First-principles data

BaPtSi3 [I4mm] by HISS+SOC => volume 19.2 Å³/atom
tetragonal AlYSn₂ [I4/mmm] by GGA-PBEsol => volume 22.9 Å³/atom
orthorhombic Nb₃V₂Ge [Cmmm] by PET-MAD-S 1.6 (machine-learned potential) => volume 15.9 Å³/atom
Ba2Sb2O7 [Imma] by SevenNet-l3i5 (machine-learned potential) => volume 15.4 Å³/atom
tetragonal CaAuZn₂Pb [I4mm] by GGA-PBEsol => volume 21.7 Å³/atom
monoclinic CdAsS₂Br [C2/m] by GGA-PBEsol => volume 22.7 Å³/atom
monoclinic PbSnS₃ [C2/m] by GGA-PBEsol => volume 24.3 Å³/atom
TeSe2 [R-3m], +0.5% uniaxial strain along [1-100] by HSE06+D3 => volume 28.2 Å³/atom
tetragonal Hf₃Nb₅Ru₄ [I4/mmm] by SevenNet-l3i5 (machine-learned potential) => volume 17.8 Å³/atom
K5PS [P4/mmm] by SCAN => volume 31.8 Å³/atom
rhombohedral KZn₂BO₃Cl₂ [R32] by r2SCAN+D3(BJ)-ATM => volume 20.4 Å³/atom
cubic NbVTa₂ [Fm3̄m] by rev-vdW-DF2 => volume 16.8 Å³/atom
Co2Mn3O8 [P63mc] by BEEF-vdW (remark: not the ground state) => volume 10.0 Å³/atom [observed: Co2Mn3O8 (Pmn21): volume 10.16 Å³/atom (diffraction)]
RbLiZnS2 [C2/c], +4.5% biaxial strain in the (100) plane by GGA-PBEsol => volume 22.6 Å³/atom
SrZn2Bi2 [C2/m] by HSE => volume 29.5 Å³/atom
cubic SrF₂ [Fm3̄m] by BEEF-vdW => volume 17.3 Å³/atom [observed: volume 16.26 Å³/atom (diffraction)]
Li3As [Fm-3m] by GGA-PBEsol => volume 14.0 Å³/atom [observed: Li3As (P63/mmc): volume 16.27 Å³/atom (diffraction)]
cubic Co₃Si [Pm3̄m] by SevenNet-l3i5 (machine-learned potential) => volume 10.6 Å³/atom
orthorhombic Co₄HfNbSi₄ [Cmmm] by r2SCAN+rVV10 => volume 12.7 Å³/atom
HfZrInAl [P4mm] by MS2 => volume 19.9 Å³/atom
monoclinic BaSr₃C₈ [C2] by r²SCAN => volume 20.4 Å³/atom
MgTi2O4 [Fd-3m] by PET-MAD-S 1.6 (machine-learned potential) => volume 10.8 Å³/atom
orthorhombic Hf₂WPd [Cmmm] by SOGGA => volume 17.6 Å³/atom
stannite Cu2MnSnS4 [I-42m] by PET-OMat-S (machine-learned potential) => volume 20.6 Å³/atom
gamma-CsPbI₃, under uniaxial strain of -2.4% in the [100] direction by CHGNet 0.3.0+D3(BJ) (machine-learned potential) => volume 44.0 Å³/atom [observed: unstrained CsPbI3 (Pnma): volume 44.51 Å³/atom (295 K, diffraction)]
orthorhombic Cd₂STe [Pmn2₁], 2 GPa by PET-OMAD-S (machine-learned potential) => volume 28.0 Å³/atom
orthorhombic K₂Na₄BiAs [Pmm2] by r²SCAN => volume 32.9 Å³/atom
cubic YbPdCu₄ [F4̄3m] by r2SCAN+SOC => volume 14.2 Å³/atom
orthorhombic Pt₂AgZn [Pmmm] by GGA-PBEsol => volume 14.9 Å³/atom
monoclinic GeSi₃ [P2/m], (010) plane strained biaxially by -1% by optB88-vdW => volume 20.9 Å³/atom
GaAl4P5 [I-4m2] by DFT-LDA => volume 20.0 Å³/atom
hexagonal HgO by r2SCAN+D3(BJ) => volume 16.3 Å³/atom [observed: HgO (Imm2): volume 16.13 Å³/atom (diffraction)]